DFT results

Bi₂Fe₂Al₂O₉ [Pbam, no. 55] by DFT (r2SCAN) → mean atomic volume 12.9 Å³ per atom
Ca₅Y₄O₁₁ [C2/m, no. 12] by hybrid DFT (HSE06) → calculated Eg 5.08 eV
RbNaIrO₄ [P2/c, no. 13] by DFT (r2SCAN) → mean atomic volume 16.3 Å³ per atom
Ca₂Co₃Fe₂O₁₀ [P1, no. 1] by PBE+U → density 4.42 g/cm³
groutite (manganese oxyhydroxide) by r2SCAN+rVV10 → density 4.23 g/cm³, energy relative to competing phases 6 meV per atom, cohesive energy per atom 4.62 eV atom⁻¹ [measured: density 4.2 g/cm³ (groutite, given as specific gravity)]
Tl4(CO3)Cl2 [Pmm2] by r2SCAN+rVV10 → mean atomic volume 22.3 Å³ per atom
YNi₂Ge₃ [I4/mmm, no. 139] by DFT (r2SCAN) → mean atomic volume 16.4 Å³ per atom
Ga2HfSe4 [R3m] by hybrid DFT (HSE06) → calculated Eg 0.86 eV
Cr₂WO₆ [P-31m, no. 162] by DFT (r2SCAN) → mean atomic volume 9.9 Å³ per atom [measured: Cr2WO6 (P42/mnm): volume 10.28 Å³/atom (diffraction)]
Na₂(NO₂)(NO₃) [P1, no. 1] by DFT (r2SCAN) → bulk modulus B 22 GPa
Mg₂(CN₂)Cl₂ [C2/m, no. 12], ISPIN = 1 by DFT (r2SCAN) → bulk modulus B 64 GPa
Ag₂PtCl₆ (silver hexachloroplatinate) [R-3, no. 148] by DFT (PBE) → formation energy -0.53 eV atom⁻¹ [measured: Ag2PtCl6 (Fm-3m): formation enthalpy -527 kJ/mol (single crystal, 298 K)]
K₂Ag₂SiTe₄ [P2/c, no. 13] by r2SCAN+rVV10 → mean atomic volume 31.2 Å³ per atom
KSbF₆ (potassium hexafluoroantimonate) [Fm-3m, no. 225] by DFT (PBE) → mean atomic volume 24.4 Å³ per atom
Zr₃Ta₅V₁₆ [P-43m, no. 215] by DFT (r2SCAN) (remark: the magnetic order is undecided) → net spin moment 0.16 Bohr magnetons per atom
gamma-indium monoselenide [R3m, no. 160] by hybrid DFT (HSE06) → Eg (HSE06) 1.25 eV [measured: band gap 1.32 eV (rhombohedral, indirect)]
Eu₃Pd₄Si₄ [Immm, no. 71] by DFT (r2SCAN) → bulk modulus B 95 GPa
Hg₃Te₂I₂ [I2₁3, no. 199] by r2SCAN+D3 → net spin moment 0.00 Bohr magnetons per atom
ZrMnPd2 [Fm-3m] by DFT (r2SCAN) → net spin moment 1.16 Bohr magnetons per atom
MoBO4 [I41/amd] by r2SCAN+U → bulk modulus B 258 GPa
Mg₃CdS₄ [P-43m, no. 215] by DFT (r2SCAN) → formation energy -1.44 eV atom⁻¹
LiAlGeO₄ [Imma, no. 74] by hybrid DFT (HSE06) → calculated smallest direct gap 5.97 eV
Rb₃Co₂O₅ [Cm, no. 8] by r2SCAN+U → net spin moment 0.00 Bohr magnetons per atom
double perovskite Pb₂MgTeO₆ [R-3, no. 148] by hybrid DFT (HSE06) → mean atomic volume 12.7 Å³ per atom [measured: Pb2MgTeO6 (Fm-3m): volume 12.79 Å³/atom (diffraction)]
KMo₂Br₇ [Fmm2, no. 42] by r2SCAN+rVV10 → formation energy -0.99 eV atom⁻¹
Na2CaCl4 [Imma] by DFT (r2SCAN) → shear modulus 6.4 GPa, Young's modulus 17 GPa
ZrRh3B2 [P6/mmm] by DFT (PBE) → formation energy -0.63 eV atom⁻¹
HfCo₃ [Fm-3m, no. 225] by DFT (r2SCAN) → formation energy -0.08 eV atom⁻¹
Cs2Bi4S7 [C2/m] by r2SCAN+rVV10 → formation energy -0.77 eV atom⁻¹
TlErS₂ [R-3m, no. 166] by r2SCAN+rVV10 (remark: 4f moments left out) → net spin moment 0.00 Bohr magnetons per atom
KYGeS₄ [P2₁, no. 4] by HSEsol → calculated smallest direct gap 3.50 eV, density 3.13 g/cm³, energy relative to competing phases -24 meV per atom [measured: band gap 3.15 eV]
K₂LiFe₃P₄ [Ibam, no. 72] by r2SCAN+rVV10 → density 3.16 g/cm³, energy relative to competing phases 30 meV per atom, cohesive energy per atom 3.74 eV atom⁻¹